First-principles data

Q: What does DFT-PBEsol give for monoclinic CoPtSi (space group Pm, No. 6)?
A: The volume per atom is 12.7 Å³/atom.

Q: What does rev-vdW-DF2 give for trigonal STe₃TiW (space group P3̄m1, No. 164)?
A: The volume per atom is 24.3 Å³/atom.

Task: estimate the MACE-MPA-0 (machine-learned potential) result for YTaO4 (space group P-4m2) (at 4 GPa).
Answer: volume per atom 11.4 Å³/atom
In the lab, YTaO4 (P2/c) at ambient pressure shows a volume of 12.22 Å³/atom (diffraction).

Task: estimate the PET-OMAD-S (machine-learned potential) result for fluorite-type Al₂Cu (-2% biaxial strain in the (001) plane).
Answer: volume per atom 15.3 Å³/atom
In experiments on unstrained Al2Cu (I4/mcm), the volume is 14.96 Å³/atom (diffraction).